cubic InNiTi6 (space group Pm-3), 1.5 GPa | PET-OMat-S (machine-learned potential) | V/N 16 Å³/atom
TiCo3 (space group Pm-3m), on the lattice of ZrCo3 | GGA-PBEsol | DOS near EF (about ±0.2 eV) 1.169 states/eV per atom | ⟨vF⟩ 2.275 10⁵ m/s | spin polarisation of the electronic states near the Fermi level -86.71 % | Hill-averaged shear modulus GH 67.87 GPa | Hill-averaged Young's modulus 173.1 GPa | elastic tensor component C11 184.8 GPa
NbWOs6 (space group P-3m1) | GGA-PBEsol | V/N 15 Å³/atom
tetragonal Hf6MnPd4Ti (space group I4mm) | r2SCAN meta-GGA (remark: not the ground state; doubtful) | DOS near EF (about ±0.4 eV) 0.689 states/eV per atom | spin polarisation of the electronic states near the Fermi level 6.78 % | maximum spin magnetic moment on a single atom 3.680 Bohr magnetons
ZrTiS4 (space group P2/m), +3% biaxial strain in the (100) plane, other dimensions held | r2SCAN+D3(BJ) | computed direct band gap 0.705 eV
tetragonal CoRuTa2 (space group P4/mmm) | GGA-PBEsol | DOS near EF (about ±0.4 eV) 0.946 states/eV per atom | maximum spin magnetic moment on a single atom 1.137 Bohr magnetons
tetragonal Al2CuRu (space group P4/mmm) | HSE06 hybrid DFT | DOS near EF (about ±0.2 eV) 0.201 states/eV per atom | ⟨vF⟩ 9.911 10⁵ m/s
Ta3W3Mo2 (space group Immm), -1.2% uniaxial strain along [001] | EAM (force field) | V/N 16 Å³/atom
monoclinic C5H5ClIN (space group P21/m), -2.25% [001] uniaxial strain, lateral dimensions fixed | evGW0@PBEsol | computed direct band gap 4.911 eV
tetragonal GeMnZr (space group I4/mmm), +1.5% [001] uniaxial strain | DFT-LDA (remark: doubtful) | V/N 15 Å³/atom
monoclinic F8Ga2Zr (space group C2/m), lattice fixed to that of TiGa2F8 | evGW@r2SCAN | computed E_gap 8.5 eV
rhombohedral HgV (space group R-3m) | vdW-DF-cx (remark: not the ground state) | net magnetic moment μ 0.3 Bohr magnetons per atom
orthorhombic Cu6MnNi5 (space group Immm) | GGA-PBEsol | frequency of the lowest Γ-point optical mode (negative values denote imaginary frequencies) 124.3 cm^-1
Ni2In3 (space group P-3m1) | MACE-MPA-0 (machine-learned potential) | heat of formation -0.2 eV per atom; vs experiment: formation enthalpy = -103.6 kJ/mol, or -0.2147 eV/atom (298.15 K, experimental value quoted from Schmid)
tetragonal CoIrLu2 (space group P4/mmm) | N12 | net magnetic moment μ 0.1 Bohr magnetons per atom
triclinic C26H18Se2 (space group P-1) | DFT-LDA (remark: doubtful) | electron effective mass m* 8.96 m_0